DFT results

CrWOF4 (P-1) was studied in r2SCAN+U, where its E_f equals -2.53 eV atom⁻¹. Co2Si3 (No. 116) was studied in r2SCAN, where its E_f equals -0.17 eV atom⁻¹. Within r2SCAN, FeIrRu (No. 10) is found to have an E_f of -0.07 eV atom⁻¹. Within r2SCAN+rVV10, CsNaS3Ti (No. 63) is found to have an E_f of -1.58 eV atom⁻¹. Within r2SCAN, Bi2O2Se (No. 164) is found to have an E_f of -0.98 eV atom⁻¹. As measured, Bi2O2Se (I4/mmm) has a formation enthalpy of -437.7 kJ/mol, or -0.9072 eV/atom (298 K, temperature dependence of measured decomposition pressure). Within r2SCAN, NaTmF4 (Cmcm) is found to have an E_f of -4.00 eV atom⁻¹. O4ReTc (No. 13) was studied in r2SCAN, where its E_f equals -1.67 eV atom⁻¹. BeNiSiTm (No. 36) was studied in PBE, where its E_f equals -0.59 eV atom⁻¹.